MoRe2Ti(110) slab [Fm-3m, no. 225], 8.8-Å-thick slab by DFT (PBE) → work function 4.70 eV
C6Ti5W(100) slab [C2/m, no. 12], 6.4-Å-thick slab by DFT (r2SCAN) → work function 3.98 eV
CrB-type nickel monoboride(001) slab, 7.5-Å-thick slab by r2SCAN+rVV10 → work function 5.24 eV
PdSe2 [Pa-3], (100) surface, 15.8 Å film by DFT (r2SCAN) → work function 5.04 eV [observed: PdSe2 (puckered pentagonal layered, Pbca): work function = 4.88 eV (film, 20 layers, Kelvin probe force microscopy)]
BiS3Sb, Pb_Bi in a sheet, substitution level 1/4 by LAK (remark: doubtful) → work function 6.16 eV
Pt, (001) film, about 10 Å thick, with Ni for the outermost Pt by DFT-LDA → work function 4.99 eV
AgCd(110) slab [Pm-3m, no. 221], 4.7-Å-thick slab by DFT (PBEsol) → work function 4.23 eV
Ba3Al2Si2 [Immm], (010) surface, 10.2 Å film by vdW-DF-cx → work function 1.29 eV
Ge2NiPt(100) slab [Pmn2_1, no. 31], 5.4-Å-thick slab by optB86b-vdW → work function 4.74 eV
Ni6Pt(100) slab [C2/m, no. 12], 5.0-Å-thick slab by DFT-LDA → work function 5.03 eV
iron palladium(11-20) slab [R-3m, no. 166], 5.4-Å-thick slab by DFT-LDA → work function 4.54 eV
elemental ruthenium(111) slab [Fm-3m, no. 225], 4.4-Å-thick slab by DFT (PBEsol) → work function 5.13 eV [observed: Ru (hcp, P63/mmc): work function = 4.71 eV (298 K)]
GaNi2Sb(100) slab [Pmn2_1, no. 31], 5.5-Å-thick slab by DFT (PBEsol) → work function 4.75 eV
PtSeTe(11-20) slab [P3m1, no. 156], 7.8-Å-thick slab by DFT (PBE) → work function 4.92 eV
CuLiNbZr(010) slab [Pmm2, no. 25], 19.5-Å-thick slab by DFT-LDA → work function 3.69 eV
ordered CuIn0.5Al1.5(110) slab [Fmm2, no. 42], 4.4-Å-thick slab by DFT (PBE) → work function 4.30 eV
Ta4MoS10 [Cm], sheet, 2 layers by DFT-LDA → work function 6.10 eV
VW2, (001)-oriented slab, around 13 Å thick, {110} surface in the parent cubic setting, substitutional Cr on the outermost W sites by DFT (PBEsol) → work function 4.46 eV
anti-CdI2-type disilver monofluoride(11-20) slab, 4.4-Å-thick slab by DFT (PBEsol) → work function 4.46 eV
ScVTe10 [Amm2], sheet, 2 layers by DFT-LDA (remark: doubtful) → work function 4.78 eV
lanthanum hexaboride(110) slab [Pm-3m, no. 221], 5.9-Å-thick slab by DFT (PBE) → work function 4.83 eV [observed: work function = 2.5 eV (single crystal, (110) face, 298 K, clean, photoelectron spectroscopy)]
PdNiGeSi, (010) film, about 12 Å thick (on the ordered crystal's own axes), with Pt for the outermost Ge by WC → work function 5.04 eV
FeRu(001) slab [Fd-3m, no. 227], 3.7-Å-thick slab by optB88-vdW (remark: not the ground state) → work function 4.43 eV
MoN2Ti3(100) slab [Imm2, no. 44], 8.2-Å-thick slab by DFT-LDA → work function 3.86 eV